DFT results

Task: estimate the GW (G0W0 from PBE) result for InVO₄ in Cmmm.
Answer: calculated electronic band gap 1.63 eV

Task: estimate the PBE+D3(BJ) result for SrPbAsBr in Pmm2 (under 1.5 GPa pressure) (remark: doubtful).
Answer: effective mass of electrons 0.82 mₑ

Task: estimate the MACE-MPA-0 (machine-learned potential) result for Ag₂TaNbO₆ in R3.
Answer: bulk modulus B0 123 GPa

Q: What does r²SCAN give for epsilon-TiH2 in I4/mmm?
A: The density of states N(E) averaged over approximately EF ± 0.2 eV is 0.364 states/eV per atom, the average vF is 2.605 10⁵ m/s, the VRH shear modulus G is 18.42 GPa, the VRH Young's modulus is 53.09 GPa, the C11 is 221.3 GPa and the C12 is 117.0 GPa.

Q: What does r²SCAN give for Al₄AsPSb₂ in Pm?
A: The effective mass of electrons is 0.35 mₑ.

Task: estimate the PBE result for FeNbSe₄ in P6̄m2 (remark: doubtful: the run may have ended in a false, metastable or unconverged electronic or spin state).
Answer: total magnetic moment per atom 0.00 μB/atom

Q: What does LDA give for Zn₂SnGeO₆ in R3?
A: The direction-averaged hole mass mh (harmonic mean) is 2.250 mₑ.

Q: What does PBEsol give for CoRu in R-3m?
A: The density is 11.18 g/cm³, the average nearest-neighbor distance ⟨dNN⟩ is 2.544 Å, the length of lattice vector a is 2.580 Å, the cell parameter along the c axis is 12.38 Å and the avg. NN distance at the Ru site (12 neighbors) is 2.562 Å.

Task: estimate the rev-vdW-DF2 result for MnGeSSe in Pmn2₁.
Answer: volume 19.8 Å^3/atom

Task: estimate the PET-OMAD-S (machine-learned potential) result for PtAu3 in Pm-3m (on the lattice of Ru3Pt).
Answer: bulk modulus B0 486 GPa

Q: What does HSE06 give for Ti₄PdPt₃Sn₄ in P4̄3m (+2.25% shear deformation between [110] and [001])?
A: The calculated min. direct gap is 1.026 eV.

Task: estimate the MACE-MPA-0 (machine-learned potential) result for TaFe₂ in Fd3̄m.
Answer: lowest zone-center optical phonon frequency (negative if imaginary) 128.9 cm⁻¹

Task: estimate the PET-MAD-S 1.6 (machine-learned potential) result for Zr2TaNb2N5 in R3m (-2.25% biaxial strain in the (0001) plane).
Answer: strain energy 10.45 meV atom⁻¹ and direction-averaged in-plane stress σip (positive for tension) -6.213 GPa

In the lab, ZrC (Fm-3m) shows a volume of 12.98 Å³/atom (298 K, diffraction).
Task: estimate the SCAN result for ZrC in P6₃/mmc.
Answer: volume 15.4 Å^3/atom

Task: estimate the PBE+SOC result for K₂BiAsSnS₆ in P3 (under biaxial strain of +1% in the (0001) plane).
Answer: calculated min. direct gap 1.376 eV

Task: estimate the PBE result for Ti₂NbMoS₈ in C2/m.
Answer: density of states N(E) averaged over approximately EF ± 0.4 eV 0.472 states/eV per atom